Computed values

HfMoCN (R3m) by DFT-LDA → electronic DOS in a window of about ±0.2 eV centered on the Fermi energy 0.392 states/eV per atom, ⟨vF⟩ 5.196 10⁵ m/s
monoclinic C6H8As2 (P21/c, monoclinic), at 4 GPa by rVV10 → V/N 9.0 Å³/atom
cubic Cu7Sb (Fm-3m, cubic) by r2SCAN-L → enthalpy of formation 0.11 eV per atom
tetragonal ordered Al0.2Sc0.8N (I4/m, tetragonal) by PET-MAD-S 1.6 (machine-learned potential) → enthalpy of formation -2.01 eV per atom
HfTa2W8 (C2/m), -0.75% uniaxial strain along [001] by DFT (PBEsol) → V/N 16.3 Å³/atom
tetragonal ordered KZn0.5Cd0.5As (P-4m2, tetragonal) by M06-SX → theoretical bandgap 0.80 eV
monoclinic ordered Zr0.25Ti0.75O2 (Pm, monoclinic), -1.2% uniaxial strain along [010] by SG4 → mh* (harmonic average over directions) 1.557 m_e, ΔE vs. the undeformed cell 1.791 meV/atom, uniaxial stress (tension positive) -3.671 GPa
Zn2Cd2SSe2Te (Amm2) by B1WC → theoretical smallest direct gap 1.255 eV, median photon energy hν for optical transitions 5.876 eV
tetragonal Ru5Ir (P4/mmm, tetragonal) by DFT (PBEsol) → enthalpy of formation 0.06 eV per atom
tetragonal PbZn4Se5 (I4/mmm, tetragonal) by MACE-MPA-0 (machine-learned potential) (remark: without LO-TO splitting) → highest optical phonon frequency at Γ 193 cm-1
monoclinic Ag3LaGa2O6 (C2/m, monoclinic), -1% uniaxial strain along [100] by DFT (PBEsol) → electron effective mass 0.40 m_e
SrNbS3 (Pm-3m) by DFT (r2SCAN) → theoretical bandgap 0.00 eV
tetragonal ordered TiIn0.5Al0.5 (P4/mmm, tetragonal) by MACE-MPA-0 (machine-learned potential) → incompressibility 110 GPa
tetragonal CuAl2PTe2 (I-4m2, tetragonal) by HSE12 → theoretical bandgap 1.83 eV
monoclinic Ag2HgSnS2Se2 (Cm, monoclinic) by hybrid DFT (HSE06) → optical absorption threshold at 10 per micron 2.021 eV, reflectivity at 589 nm 26.52 %, n at 589 nm 3.019, n at 193 nm 2.258, imaginary refractive index (193 nm) 1.382
rhombohedral RbErS2 (R-3m, rhombohedral) by DFT (PBEsol) → V/N 26.1 Å³/atom [expt.: volume 26.67 Å³/atom (293 K, diffraction)]